Computed values

When AlAs (F-43m) is measured, the volume is 22.67 Å³/atom (diffraction). At the PET-MAD-S 1.6 (machine-learned potential) level, zinc-blende AlAs (F-43m) shows a volume per atom of 22.9 Å³/atom.

At the GGA-PBE level, a 2D form of SiP (silicon monophosphide) shows a VBM depth below vacuum of 5.84 eV.

According to PBE+D3(BJ), a 2D form of InS (indium(II) sulfide) (P-6m2) (4-layer stack) has an average nearest-neighbor distance of 2.529 angstrom, a vertical distance between the top and bottom atoms of 29.26 angstrom and a mean interlayer distance of 8.029 angstrom.

At the LDA+U level, a 2D form of Cr2F3Cl3 (R3) (2-layer stack) shows a cleavage energy of 0.26 J/m^2.